First-principles data

## Pd2B in Pnnm, -1.6% uniaxial strain along [010]
r2SCAN meta-GGA results
volume: 12.7 Å³ per atom
observed: unstrained Pd2B (Pnnm): volume = 12.47 Å³/atom (diffraction)

## BaSnBi2 in Cmcm
MACE-MPA-0 (machine-learned potential) results
volume: 36.0 Å³ per atom

## MgGa2GeO6 in R-3
MACE-MPA-0 (machine-learned potential) results
volume: 10.8 Å³ per atom

## MoNi5 in P-62m
DFT (PBEsol) results
volume: 11.1 Å³ per atom

## ordered Mg0.5Cd0.5Te in P4/mmm
r2SCAN meta-GGA results
volume: 27.4 Å³ per atom

## ZrSiSe4 in I41/amd
SevenNet-0 (machine-learned potential) results
volume: 25.7 Å³ per atom

## Ta2VS2Se4 in P3m1
r2SCAN+rVV10 results
remark: doubtful: the cells may be in different spin or electronic states, so their differences needn't come from the stated change
volume: 21.5 Å³ per atom

## TaTcIrIn in P42/mmc
r2SCAN meta-GGA results
volume: 16.3 Å³ per atom

## NbWRuCu5 in Pmm2
MACE-MPA-0 (machine-learned potential) results
volume: 13.7 Å³ per atom

## Al2IrCrO8 in Cmmm
r2SCAN meta-GGA results
volume: 9.5 Å³ per atom

## D022 ZrAl3 in I4/mmm
HSEsol results
volume: 17.2 Å³ per atom

## Ag7Cu in P4/mmm, -1% biaxial strain in the (110) plane
DFT (PBEsol) results
volume: 15.9 Å³ per atom

## BaSrBiSbO6 in F-43m
r2SCAN50 results
volume: 15.0 Å³ per atom

## Sn3Ge2Si7 in P3m1
r2SCAN meta-GGA results
volume: 24.0 Å³ per atom

## Ba2CdH6 in I4/mmm
r2SCAN meta-GGA results
volume: 14.8 Å³ per atom

## CsRbPdSe2 in C2/m, C2/m order with 43% unlike pairs
PET-OMat-S (machine-learned potential) results
volume: 32.0 Å³ per atom

## LaLiCu2Ni2 in P-3m1, -1% biaxial strain in the (10-10) plane
PET-MAD-S 1.6 (machine-learned potential) results
volume: 15.6 Å³ per atom

## ScSi in Pnma
r2SCAN-L results
volume: 17.9 Å³ per atom

## RbRuSe2 in C2/c, at 1.5 GPa
DFT (PBEsol) results
volume: 25.7 Å³ per atom

## Fe4Co3 in I4/mmm, at 16 GPa
MEAM (force field) results
volume: 10.9 Å³ per atom

## Hf4O4TeS3 in I4mm, I4mm order with 43% unlike pairs
SevenNet-0+D3(BJ) (machine-learned potential) results
volume: 15.8 Å³ per atom

## TiSi2-type TiGe2
r2SCAN+SOC results
volume: 15.8 Å³ per atom
observed: volume = 15.97 Å³/atom (diffraction)

## Sr4ZnSi3 in Pmm2
DFT (PBEsol) results
volume: 27.8 Å³ per atom

## A15 Ta
DFT (PBEsol) results
volume: 18.2 Å³ per atom
observed: Ta (P-421m): volume = 18.41 Å³/atom (diffraction)

## Ta2Pt in I4/mcm
rVV10 results
volume: 18.3 Å³ per atom

## Hf3Ta2RuN6 in P3m1
DFT (PBEsol) results
volume: 11.0 Å³ per atom

## ordered Mg0.2Hg0.8Se0.4Te0.6 in R3m
DFT (PBEsol) results
volume: 32.1 Å³ per atom

## Ti4CdSb in P-6m2
r2SCAN meta-GGA results
volume: 18.0 Å³ per atom

## Nb5Ir7 in Pmm2, at 8 GPa
DFT (PBEsol) results
volume: 14.9 Å³ per atom

## Ti3VN4 in Cmmm, -1.5% biaxial strain in the (001) plane
r2SCAN meta-GGA results
volume: 9.1 Å³ per atom

## scheelite-type KTcO4, -1.6% biaxial strain in the (001) plane
rSCAN results
volume: 16.3 Å³ per atom
observed: unstrained KTcO4 (I41/a): volume = 16.99 Å³/atom (diffraction)

## IrNi in I41/amd
r2SCAN-L results
volume: 12.6 Å³ per atom